First-principles data

With LDA, we obtain for HfTi3N4 in Pm-3m (remark: doubtful: it includes the strain energy of another functional's geometry) a ΔE<sub>mix</sub> vs. Fm-3m HfN and Fm-3m TiN of 34.12 meV/atom. Calculations on a neutral Cu vacancy defect in orthorhombic CuMg<sub>6</sub>Sb in Amm2 (32-atom supercell, referenced to the pure elements) with r2SCAN yield an E<sub>f</sub> of 0.28 eV. Calculations on In-site Pb in monoclinic Al<sub>2</sub>GaInP<sub>4</sub> in Pm (1 of 4 replaced) with PBE yield an a-axis lattice constant of 6.921 Å, a length of lattice vector b of 3.972 Å, a unit-cell edge length c of 6.910 Å, an avg. dopant–NN distance (4 neighbors) of 2.651 Å and a change in average atomic volume of 1.176 %. Calculations on a neutral Cd-on-Pb antisite in PbCdBr4 in P2/m (24-atom cell) with HSE06@PBE yield a computed maximum bandgap in the neighbourhood of the Fermi energy of 3.465 eV and a computed ε(lowest unoccupied) − ε(highest occupied) of 3.465 eV. Calculations on EuGe2-type strontium digermanide with PBEsol yield a V/N of 24.8 Å³/atom. Experiment gives it a volume of 25.11 Å³/atom (diffraction). With LDA (VWN), we obtain for Cd substituting for In in Ir3In in Pm-3m (1 in 8) a DOS within ~0.4 eV of E<sub>F</sub> of 1.019 states/eV per atom. Calculations on hexagonal SnCu<sub>3</sub> in P6<sub>3</sub>/mmc with PBEsol yield a ΔH<sub>f</sub> of -0.04 eV per atom. In experiments on SnCu3 (phase not stated), the formation enthalpy is -8 kcal/mol (298 K). With LDA, we obtain for the (10-10) facet of hexagonal RbC<sub>8</sub> (rubidium graphite) in P6/mmm (slab thickness = 17.2 Å) a work function φ of 3.33 eV.